Calculated properties

triclinic V₂O₅ in P1̄, no. 2 by rVV10 => lattice constant b 6.621 angstrom, density ρ 3.274 g/cm3, average nearest-neighbor distance 1.686 angstrom [experimental value: V2O5 (α, Pmmn): density = 3.4 g/cm³]
monoclinic RbVOCl₄ in C2, no. 5 by r²SCAN+D3(BJ) (remark: doubtful: two programs disagree under rev-vdW-DF2) => lattice constant b 4.640 angstrom, c-axis length 6.924 angstrom
monoclinic C₁₆H₆N₄O₄ in P2₁, no. 4 by r²SCAN+D3(BJ) => lattice constant b 8.427 angstrom, c-axis length 20.19 angstrom, density ρ 1.671 g/cm3, average nearest-neighbor distance 1.204 angstrom, angle between the a and c axes of the conventional cell 91.41 deg, shortest O–X distance (X in the first shell) 1.219 angstrom
C4H10F4GeS2 in P21/c, at 1.5 GPa by r²SCAN+D3(BJ) (remark: doubtful: two programs disagree under rVV10) => lattice constant b 10.99 angstrom, dilatation ΔV/V -6.907 % [experimental value: C4H10F4GeS2 (P21/c): a = 7.115, b = 11.182 Å (single crystal, 120 K, single-crystal X-ray diffraction, on the paper's own axes)]